Calculated properties

Calculations on HfZrCN in P4/mmm with PET-OMat-S (machine-learned potential) yield an elastic modulus C44 of 148.8 GPa, a Poisson's ratio (Hill) of 0.216, a polycrystalline longitudinal sound velocity of 6.793 km s⁻¹, a polycrystalline transverse sound velocity of 4.086 km s⁻¹ and a θ_D from elastic constants of 582.2 K. With r2SCAN, we obtain for V2Te3 in R-3, no. 148 a density of electronic states g(E) within roughly 0.2 eV on either side of the Fermi level of 0.808 states/eV per atom, a spin polarization near E_F of 91.64 % and a maximum atom-resolved spin moment of 2.203 μB. Calculations on Cs2LiLuCl6 in R-3m with LDA yield an atomic volume of 25.9 Å³/atom. With GFN1-xTB (tight binding), we obtain for wurtzite AlAs an atomic volume of 21.7 Å³/atom. When AlAs (F-43m) is measured, the volume is 22.67 Å³/atom (diffraction).